{"formula": "SiGe5N8", "sg": "Pm", "case": "neutral Si-on-Ge antisite (site 5 of 5), 28-atom cell", "xc": "PW91", "calculated largest spacing between adjacent energy levels near the Fermi level [eV]": 2.654, "calculated gap between the highest occupied and lowest unoccupied levels [eV]": 2.654}
{"formula": "CuPt-ordered InGaAs2", "case": "(11-20) facet, film 6.2 angstroms in thickness", "xc": "GGA-PBEsol", "γ_surf [J m-2]": 0.61}
{"formula": "gray tin (tin)", "case": "(111) facet, H-capped slab of thickness 15.1 Å", "xc": "GGA-PBE", "ionization energy [eV]": 4.45}
{"formula": "cotunnite-type strontium hydride", "xc": "SevenNet-l3i5 (machine-learned potential)", "E_f [eV/atom]": -0.53, "observed": "formation enthalpy = -43.1 kcal/mol, or -0.623 eV/atom (298.15 K)"}
{"formula": "InGaAlP3", "sg": "No. 8", "xc": "GGA-PBE", "a [Å]": 13.25, "cell parameter along the b axis [Å]": 3.990, "c-axis length [Å]": 5.660}
{"formula": "Si3As3N", "sg": "No. 176", "xc": "PET-MAD-S 1.6 (machine-learned potential)", "bulk elastic modulus [GPa]": 78}
{"formula": "hexagonal palladium silicide", "xc": "PET-OMAD-S (machine-learned potential)", "cell volume per atom [Å³/atom]": 13.9, "observed": "volume = 13.94 Å³/atom (diffraction)"}
{"formula": "HfSnS3Se", "sg": "P3m1", "case": "As substituting for S (site 2 of 3), 1 in 12", "xc": "PET-OMat-S+D3(BJ) (machine-learned potential)", "substitutional energy [eV]": 2.77}
{"formula": "InGaAlAs3", "sg": "No. 44", "case": "(010) facet, film 8.2 angstroms in thickness", "xc": "GGA-PBEsol", "mean nearest-neighbour (NN) spacing [Å]": 2.476, "distance between the top and bottom atomic planes of the slab [Å]": 6.778, "shortest interatomic contact [Å]": 2.427}
{"formula": "Cd2STe", "sg": "No. 156", "xc": "r²SCAN", "remark": "doubtful: it includes the strain energy of another functional's geometry", "E_f [eV/atom]": -0.64}
{"formula": "Ti4Nb2C3N3", "sg": "No. 6", "xc": "PET-MAD-S 1.6 (machine-learned potential)", "E_f [eV/atom]": -1.33}
{"formula": "Al2PAs", "sg": "R3m", "case": "(11-20) surface, 9.9 Å film", "xc": "rev-vdW-DF2", "ionization energy [eV]": 5.69}